Simulation summary

crystal  symmetry  functional  remark  ΔH_f [eV atom⁻¹]  observed
SbS₂  C2/m  rev-vdW-DF2  -  -0.35  -
La₄AsTe₇  P-4m2  DFT-PBEsol  -  -1.39  -
TiC  P6₃/mmc  MS-B86bl  -  -0.47  TiC (NaCl type, Fm-3m): formation enthalpy -184.1 kJ/mol (298 K)
In₄GeBi₂Te  I-42m  PET-OMAD-S+D3(BJ) (machine-learned potential)  -  0.06  -
RbInS₂  R-3m  PET-OMat-S (machine-learned potential)  -  -0.87  -
TiNb₃B₄  Pmm2  DFT (LDA)  doubtful: it includes the strain energy of another functional's geometry  -0.85  -
PdNiSb4  P4/mmm  hybrid DFT (HSE06)  doubtful: it includes the strain energy of another functional's geometry  -0.21  -
Ti₂W₃Ni  C2  AM05  doubtful: it includes the strain energy of another functional's geometry  0.17  -
Ni₃Al₃Si  R-3m  PET-OMat-S (machine-learned potential)  -  -0.49  -
Ta₃C₄  Immm  BEEF-vdW  doubtful: the cell's symmetry or starting geometry may have kept it from a lower structure  0.31  -
C₁₄H₁₄N₄O₆  P-1  N12  doubtful: it includes the strain energy of another functional's geometry  -0.43  -
GaB₂As₃  Imm2  DFT-PBEsol  -  -0.01  -
Ag2Sb2MnSe6  C2/c  r²SCAN+rVV10  doubtful: it includes the strain energy of another functional's geometry  -0.33  -
C₂H₆Te₆  P2₁/c  HSE06+D3(BJ)  doubtful: it includes the strain energy of another functional's geometry  0.51  -
HfSe₂  R-3m  vdW-DF3-opt2  -  -1.34  -
Ga3AlSe2S2  P3m1  DFT (r2SCAN)  doubtful: it includes the strain energy of another functional's geometry  -0.80  -
C₄H₈N₁₂O₆  P2₁/c  MACE-MPA-0+D3(BJ) (machine-learned potential)  doubtful: it relaxed to a cell whose proportions differ from the given one's by over 8%  -0.28  -
TiCoGe  P-62m  DFT (LDA)  -  -0.70  -
SmFeGe  P4/nmm  DFT (r2SCAN)  doubtful: it includes the strain energy of another functional's geometry  -0.27  -
MgRuCo₂C  P4/mmm  DFT (LDA)  doubtful  -0.07  -
LiNbO3-type MgTiO₃  -  DFT (LDA)  doubtful: it includes the strain energy of another functional's geometry  -3.22  MgTiO3 (R-3): formation enthalpy -1570 kJ/mol (298 K, Kubaschewski's thermochemical tables)
HfZrCo₂Pt₂Zn₂  P-4m2  SevenNet-l3i5 (machine-learned potential)  -  -0.60  -
ZrCd₂Sb  I-4m2  RPA@r²SCAN  doubtful: it includes the strain energy of another functional's geometry  -0.24  -
Ti4MnSe8  R-3m  DFT (r2SCAN)  doubtful  -1.26  -
HfRhAgSn  F-43m  LAK  -  -0.30  -
Hf2Ir2CoNiAl2  P-4m2  DFT (r2SCAN)  -  -0.90  -
ScSiSe₃  R-3  vdW-DF3-opt2  doubtful: it includes the strain energy of another functional's geometry  -1.06  -
FeP₃O₇  C222₁  AM05  not the ground state; doubtful  -1.14  -
AgCdSbS₄  I-4  DFT (LDA)  doubtful: it relaxed to a cell whose proportions differ from the given one's by over 8%  -0.32  -
CoReS₄  Cmmm  DFT-PBEsol  -  -0.27  -
Cu4Mg2SiGeS8  Amm2  SevenNet-l3i5 (machine-learned potential)  -  -0.66  -
Mn2PbAl  P4/mmm  DFT (r2SCAN)  doubtful: the cells may differ in a second way, such as a distortion that only some of them made, so their differences needn't come from the stated change  0.07  -